First-principles data

- CsCl-type HoRh: HSEsol formation energy -1.09 eV/atom; vs measured: formation enthalpy = -174 kJ/mol (298 K, high temperature calorimetry)
- PdCrO2 [R-3m]: vdW-DF-cx formation energy -1.45 eV/atom
- cubic CsCaCl3: HSE06+D3 formation energy -2.61 eV/atom
- hexagonal CrH: MS2 formation energy 0.11 eV/atom; vs measured: formation enthalpy = -6 kJ/mol (298 to 423 K)
- TaCl3 [No. 12]: PET-OMat (a learned potential that was trained on PBE), at its own relaxed structure and not DFT's formation energy -1.16 eV/atom; vs measured: TaCl3 (phase not stated): formation enthalpy = -130.5 kcal/mol (298 K)
- C15 GdIr2: DFT (r2SCAN) formation energy -0.83 eV/atom; vs measured: formation enthalpy = -210 kJ/mol (powder, direct synthesis calorimetry)
- RbBiGeS4 [No. 14]: r²SCAN0 formation energy -0.77 eV/atom
- SrSn2Se4 [Fdd2]: vdW-DF3-opt2 (remark: it relaxed far from the starting structure) formation energy -0.84 eV/atom
- CoP2 [No. 14]: r²SCAN+D4 formation energy -0.56 eV/atom
- scheelite LiGdF4: optB86b-vdW formation energy -3.86 eV/atom
- HgCdSBr [Cmmm]: DFT (LDA) formation energy -0.24 eV/atom
- rock-salt KBr: optB86b-vdW formation energy -1.82 eV/atom; vs measured: formation enthalpy = -394 kJ/mol (298 K)
- K2B4O7 [No. 2]: DFT (r2SCAN) formation energy -2.56 eV/atom; vs measured: K2B4O7 (phase not stated): formation enthalpy = -796.9 kcal/mol, or -2.658 eV/atom (polycrystal, 298 K, solution calorimetry)
- dolomite CaMg(CO3)2 [R-3]: PET-OMATPES (a learned potential that was trained on r²SCAN), at its own relaxed structure and not DFT's formation energy -2.29 eV/atom; vs measured: formation enthalpy = -2326.3 kJ/mol (298.15 K)
- Heusler Ni2VSn [Fm-3m]: DFT (LDA) formation energy -0.15 eV/atom
- CoGa3 [P42/mnm]: RPBE formation energy -0.23 eV/atom; vs measured: formation enthalpy = -117.6 kJ/mol (powder, 298 K, direct synthesis calorimetry)